DFT results

formula  symmetry  case  experiment  functional  remark  result
Ta4Au  I4/m  -  -  DFT (r2SCAN)  -  theoretical density 17.13 g/cc; mean nearest-neighbour (NN) spacing 2.833 Å; lattice parameter a 7.153 Å; cell parameter along the c axis 3.490 Å; average Au-site bond length (14 nearest neighbors) 3.058 Å
tetragonal Na₂CsPO₄  I-42m  -  -  DFT (r2SCAN)  doubtful  reciprocal of the direction-averaged inverse hole effective mass 2.067 m₀
1T-SnSe₂  -  biaxial ε∥ = -0.75%, (10-10) plane  unstrained SnSe2 (P-3m1): smallest direct gap 1.62 eV (optical measurement)  r2SCAN+rVV10  -  calculated lowest direct bandgap 1.453 eV
orthorhombic Zr-Pd-Sn compound ZrPdSn  Pnma  -  ZrPdSn (F-43m): volume 21.05 Å³/atom (diffraction)  DFT (r2SCAN)  doubtful: it relaxed to a cell whose proportions differ from the given one's by over 8%  mean atomic volume 19.8 Å³/atom
tetragonal Na₂SiMoN₄  I-4  +4.5% (001) biaxial strain, out-of-plane dimension fixed  -  DFT (PBEsol)  -  me* 1.17 m₀
triclinic C₄N₅Te₃  P-1  -  -  rVV10  -  mean atomic volume 16.5 Å³/atom
hexagonal AuMo₄GeC₂  P-6m2  -  -  PBEsol+DMFT  -  largest paramagnetic-state d-shell local moment at long times 0.103 μB; largest instantaneous d-electron local moment 1.755 μB; effective mass enhancement 1.101
orthorhombic InPd₂RuMg₃Ge₂  Amm2  -  -  HISS  -  calculated bandgap energy 0.00 eV
monoclinic barium calcium aluminum oxide BaCaAl₂O₅  Cm  using the SrCaAl₂O₅ cell parameters  -  DFT (PBEsol)  -  calculated bandgap energy 2.70 eV
tetragonal Co₂Zr₂GeSb  I-42d  -  -  DFT (r2SCAN)  -  density of electronic states g(E) within roughly 0.4 eV on either side of the Fermi level 1.132 states/eV per atom
cubic Ta  Fd-3m  -  Ta (P-421m): volume 18.41 Å³/atom (diffraction)  BLYP  -  mean atomic volume 19.3 Å³/atom
orthorhombic lead magnesium sulfide PbMgS₂  Pmmn  using the BaMgS₂ cell parameters  -  HSEsol  -  calculated lowest direct bandgap 2.491 eV